{"formula": "PtNi₂Ga₃", "sg": "#123", "xc": "DFT (r2SCAN)", "volume [Å³/atom]": 12.9}
{"formula": "Mg₂Sc₂Au₃Zn", "sg": "#115", "xc": "DFT (LDA)", "volume [Å³/atom]": 16.9}
{"formula": "ZrMn₂Ti₃Nb₃Au₃", "sg": "#35", "xc": "DFT (PBEsol)", "volume [Å³/atom]": 16.4}
{"formula": "C15 NbCr2", "sg": "Fd-3m", "case": "+1.2% uniaxial strain along [110]", "xc": "DFT (r2SCAN)", "volume [Å³/atom]": 13.8, "observed": "unstrained NbCr2 (Fd-3m): volume 14.13 Å³/atom (diffraction)"}
{"formula": "Pt4AgTiCu4", "sg": "Pmmm", "case": "-1.5% biaxial strain in the (100) plane", "xc": "CHGNet 0.3.0 (machine-learned potential)", "volume [Å³/atom]": 14.3}
{"formula": "ScIn₂YN₄", "sg": "#160", "xc": "DFT (PBEsol)", "volume [Å³/atom]": 12.6}
{"formula": "FeNi₃Al₄", "sg": "#123", "xc": "PET-OMAD-S (machine-learned potential)", "volume [Å³/atom]": 11.6}
{"formula": "YCuGa₅", "sg": "#123", "xc": "DFT (LDA)", "volume [Å³/atom]": 17.0}
{"formula": "AuSnBi", "sg": "#156", "xc": "PET-OMat-S (machine-learned potential)", "volume [Å³/atom]": 27.5}
{"formula": "Sc₄GeO₈", "sg": "#12", "xc": "MACE-MPA-0 (machine-learned potential)", "volume [Å³/atom]": 12.3}
{"formula": "Ba₃Mg₃AsP₂H₃", "sg": "#146", "xc": "LAK", "volume [Å³/atom]": 22.3}
{"formula": "SrCaI₄", "sg": "#10", "case": "(100) plane strained biaxially by -1%", "xc": "HSE06+D3", "volume [Å³/atom]": 44.2}